Simulation summary

trigonal Cu18MnIn9Ga7HfO36 (space group P3m1, #156)
functional: r2SCAN
remark: the magnetic order is undecided
magnetic moment: 0.07 Bohr magnetons per atom

tetragonal Lu2Co3CuB4 (space group P-4m2, #115)
functional: r2SCAN
atomic volume: 10.9 Å³ per atom

orthorhombic Cs12LiAg5BiTa5Te24 (space group F222, #22)
functional: r2SCAN
atomic volume: 42.4 Å³ per atom

orthorhombic Mg12Zn7Al2 (space group Cmmm, #65)
functional: r2SCAN
atomic volume: 18.5 Å³ per atom

α-Fe2O3 (space group R-3c)
functional: r2SCAN+U+rVV10
atomic volume: 10.1 Å³ per atom
lab value: volume = 10.06 Å³/atom (diffraction)

tetragonal Hf2C (space group P4_2/mnm, #136)
functional: r2SCAN
formation enthalpy: -0.70 eV per atom

beta-CuNb2O6
functional: r2SCAN
G: 67 GPa
E: 172 GPa

Tl4TiO4 (space group I-4), (211) surface
functional: r2SCAN
surface formation energy: 0.26 J/m^2

orthorhombic Mg19Cd5Te23 (space group Amm2, #38)
functional: r2SCAN+rVV10
decomposition energy (negative if stable): 46 meV per atom

cubic Cs2RbYH6 (space group Fm-3m, #225)
functional: r2SCAN+U ΔSCF, scaled to measurement
estimated E_abs (Ce³⁺, lowest 4f→5d): 2.10 eV

Sc2Zr3Si3 (space group P63/mcm)
functional: r2SCAN
magnetic moment: 0.00 Bohr magnetons per atom

triclinic Li3CuHgZnSnSiS8 (space group P1, #1), (110) face
functional: r2SCAN
remark: may be polar
surface formation energy: 0.35 J/m^2